Computed values

AgCuSc2Se4 (space group I-4), at 4 GPa by DFT (LDA) → volume 23 Å³/atom
monoclinic Ca2SbN3 (space group C2/c) by DFT-HSE06 → volume 16 Å³/atom
2H-AlN, ε_[0001] = +2%, uniaxial by MEAM (force field) → volume 11 Å³/atom [experiment: unstrained AlN (P63mc): volume 10.43 Å³/atom (diffraction)]
monoclinic Ga3AlPN3 (space group Pm), ε_[100] = +0.8%, uniaxial by DFT-r2SCAN → volume 13 Å³/atom
monoclinic CuGaTe2 (space group Cm) by DFT-PBEsol → volume 27 Å³/atom
L12 NiPt3 (space group Pm-3m) by DFT-PBEsol → volume 14 Å³/atom
cubic CuAt (space group F-43m) by DFT-PBEsol → volume 29 Å³/atom
In4Se3S (space group Cm) by r2SCAN+D3(BJ) → volume 29 Å³/atom